compound  space group  system  theory  remark  result  measured
orthorhombic ordered Mo1.5W0.5IrCu  C222, No. 21  -  DFT (r2SCAN)  -  E_f 0.09 eV/atom  -
monoclinic AgZnInSe3  Cm, No. 8  -  hybrid DFT (HSE06)  -  calculated bandgap energy 0.94 eV  -
Rb2SnF2Cl4  C2/m  on the lattice of Rb2GeF2Cl4  DFT-PBEsol  without LO-TO splitting  highest optical phonon frequency at Γ 516 cm^-1  -
rhombohedral hexabromodisilane  R-3, No. 148  at 4 GPa  rVV10  -  lowest ω_opt(Γ) (< 0 if imaginary) 44.70 cm^-1  -
tetragonal Nb2RuZn  P4/mmm, No. 123  -  hybrid DFT (HSE06)  -  density of electronic states g(E) within roughly 0.4 eV on either side of the Fermi level 0.565 states/eV per atom; highest Γ-point phonon frequency of the simulation cell 233.0 cm^-1  -
orthorhombic magnesium orthosilicate  Cmc2_1, No. 36  (001) biaxial strain, ε∥ = +2.4%, ε⊥ = 0  DFT (r2SCAN)  -  lowest ω_opt(Γ) (< 0 if imaginary) 91.44 cm^-1; mean clamped-ion dielectric constant 3.118; directionally averaged long-wavelength refractive index 1.766  unstrained Mg2SiO4 (olivine): refractive index = 1.651 (at 589 nm, mean index)
HfAuCuZn  F-43m  -  DFT-PBEsol  -  single-crystal elastic constant C44 50.67 GPa; Hill-averaged Poisson ratio 0.424  -
tetragonal Ti2RuB2  P4/mbm, No. 127  -  rMS-RPBEl  -  V/N 11.0 Å³/atom  -
trigonal AGSe  P3m1, No. 156  -  DFT-PBEsol  -  V/N 24.9 Å³/atom  AgGaSe2 (I-42d): volume = 24.26 Å³/atom (diffraction)
orthorhombic PbCd2S3  Imm2, No. 44  -  DFT (r2SCAN)  -  calculated smallest valence-to-conduction band gap at the same k-point 2.217 eV  -
tetragonal Ca2PoTe  P4/mmm, No. 123  -  PBEsol+SOC  -  calculated bandgap energy 0.67 eV  -
trigonal Li3ScAs2  P-3m1, No. 164  lattice parameters set to Li3GdAs2 values  DFT-PBEsol  -  calculated bandgap energy 0.00 eV  -
Li2CdF6  Fm-3m  -  hybrid DFT (HSE06)  doubtful: a missing or small moment may come from starting with too little spin, or none  calculated bandgap energy 0.00 eV  -
tetragonal Sc4Zr  I4/m, No. 87  -  BEEF-vdW  -  calculated bandgap energy 0.00 eV  -
triclinic KNaCdSiS2Se2  P1, No. 1  -  hybrid DFT (HSE06)  -  calculated bandgap energy 2.40 eV  -
trigonal Pt3Au2  P-3m1, No. 164  (11-20) plane strained biaxially by +1%  PET-OMAD-S (machine-learned potential)  -  lowest ω_opt(Γ) (< 0 if imaginary) 23.04 cm^-1  -